{"formula": "Cu1 Nb1 O3", "sg": "C2/m", "xc": "B3LYP", "theoretical lowest direct band-gap energy E_dir [eV]": 2.652, "experiment": "smallest direct gap 2.09 eV (powder, diffuse reflectance)"}
{"formula": "In2 Pb2 Po2 S3", "sg": "P-3m1", "xc": "DFT-HSE06", "theoretical lowest direct band-gap energy E_dir [eV]": 0.260}
{"formula": "In2AlP3", "sg": "Cm", "xc": "DFT (LDA)", "theoretical lowest direct band-gap energy E_dir [eV]": 1.159}
{"formula": "C1 Ge3 Si6", "sg": "R3m", "case": "+2% biaxial strain in the (0001) plane, other dimensions held", "xc": "GFN1-xTB (tight binding)", "remark": "doubtful: the gap is so narrow that the bands may be crossed or inverted", "theoretical lowest direct band-gap energy E_dir [eV]": 0.103}
{"formula": "Bi2 Cs1 Mg2 Rb1", "sg": "P4mm", "xc": "DD-r2SCANH", "theoretical lowest direct band-gap energy E_dir [eV]": 1.365}
{"formula": "C2H6Br5SeTa", "sg": "Cmc21", "xc": "mBEEF", "theoretical lowest direct band-gap energy E_dir [eV]": 2.276}
{"formula": "Ag1 Cd1 Na1 S1 Se1", "sg": "P3m1", "case": "+3% uniaxial strain along [1-100], other dimensions held", "xc": "DFT-HSE06", "theoretical lowest direct band-gap energy E_dir [eV]": 0.650}
{"formula": "wolframite-type ScTaO4", "case": "+1.2% uniaxial strain along [010]", "xc": "DFT-HSE06", "theoretical lowest direct band-gap energy E_dir [eV]": 5.771}
{"formula": "Cu3TaS3Te", "sg": "R3m", "case": "+2% uniaxial strain along [1-100], other dimensions held", "xc": "rev-vdW-DF2", "theoretical lowest direct band-gap energy E_dir [eV]": 2.150}
{"formula": "Cs4Cu2PBi", "sg": "Amm2", "xc": "DFT-HSE06", "theoretical lowest direct band-gap energy E_dir [eV]": 1.553, "median photon energy hν for optical transitions [eV]": 3.965}
{"formula": "ZrGeSiN4", "sg": "Imma", "case": "+1% biaxial strain in the (001) plane", "xc": "DFT-HSE06", "theoretical lowest direct band-gap energy E_dir [eV]": 1.650}
{"formula": "As2 Ba1 Ca1 Cd1", "sg": "Cmc21", "xc": "HSEsol", "theoretical lowest direct band-gap energy E_dir [eV]": 1.273}
{"formula": "F3 K1 Pb1", "sg": "Pm-3m", "xc": "DFT-HSE06", "theoretical lowest direct band-gap energy E_dir [eV]": 3.822}
{"formula": "AgAlSnS4", "sg": "C2", "xc": "HSEsol", "theoretical lowest direct band-gap energy E_dir [eV]": 1.965}
{"formula": "Be2 Mg1 Te6 Zn3", "sg": "P3m1", "xc": "PBEsol+D3(BJ)", "theoretical lowest direct band-gap energy E_dir [eV]": 1.608}
{"formula": "Ge1 Na2 S1 Se2", "sg": "Cmc21", "case": "on the lattice of Ag2GeSSe2", "xc": "DFT-r2SCAN", "theoretical lowest direct band-gap energy E_dir [eV]": 2.343}